First-principles data

Calculations on Li2BiAuO4 (#140) with HSE06, of the electrons alone, at long wavelengths yield an optical birefringence of 0.155 and an index of refraction (n) of 2.583. Calculations on RbBiS2 (#166) with r²SCAN, of the electrons alone, at long wavelengths yield an optical birefringence of 0.721 and an index of refraction (n) of 2.616. Calculations on KMgPO4·H2O (#31) with r²SCAN, of the electrons alone, at long wavelengths yield an optical birefringence of 0.030 and an index of refraction (n) of 1.560. With r²SCAN, of the electrons alone, at long wavelengths, we obtain for SrSnSe2 (R-3m) an optical birefringence of 0.235 and an index of refraction (n) of 2.869. With HSE06, on the structure from r²SCAN+U, of the electrons alone, at long wavelengths, we obtain for MnTaNbO6 (P21212) an optical birefringence of 0.088 and an index of refraction (n) of 2.149. Calculations on Li2LuScCO2 (#11) with r²SCAN, of the electrons alone, at long wavelengths yield an optical birefringence of 1.005 and an index of refraction (n) of 2.834. With r²SCAN+U, of the electrons alone, at long wavelengths, we obtain for WMoO6 (P-1) an optical birefringence of 0.381 and an index of refraction (n) of 2.293. Calculations on HgCdSeS (R3m) with HSEsol, of the electrons alone, at long wavelengths yield an optical birefringence of 0.128 and an index of refraction (n) of 2.768. Calculations on InGa2N3 (#9) with r²SCANh, of the electrons alone, at long wavelengths yield an optical birefringence of 0.033 and an index of refraction (n) of 2.398. With HSEsol, of the electrons alone, at long wavelengths, we obtain for cinnabar-type mercury selenide an optical birefringence of 0.314 and an index of refraction (n) of 3.068. Experimentally, HgSe (F-43m) has a refractive index of 3.46 (at 589 nm). Calculations on monoclinic potassium lutetium tungstate with r²SCAN, of the electrons alone, at long wavelengths yield an optical birefringence of 0.085 and an index of refraction (n) of 2.035. In the lab, KLuW2O8 (C2/c) shows a refractive index of 2.03 (monoclinic I2/c, at 1000 nm, middle principal value). Calculations on lanthanum oxybromide (#129) with r²SCAN, of the electrons alone, at long wavelengths yield an optical birefringence of 0.075 and an index of refraction (n) of 2.073. In the lab, LaOBr (tetragonal, P4/nmm) shows a refractive index of 2 (Tb- or Tm-doped phosphor). With r²SCAN, of the electrons alone, at long wavelengths, we obtain for Sc2O3 (Amm2) an optical birefringence of 0.048 and an index of refraction (n) of 1.955. In experiments on Sc2O3 (Ia-3), the refractive index is 1.96 (polycrystal, at 1060 nm). With r²SCAN, of the electrons alone, at long wavelengths, we obtain for Si3P3H (#62) an optical birefringence of 0.592 and an index of refraction (n) of 2.619. With B3LYP, of the electrons alone, at long wavelengths, we obtain for Li2ZnAl2(CN2)5 (C222) an optical birefringence of 0.477 and an index of refraction (n) of 1.688. Calculations on V2W2O11 (#2) with r²SCAN+U, of the electrons alone, at long wavelengths yield an optical birefringence of 0.447 and an index of refraction (n) of 2.332.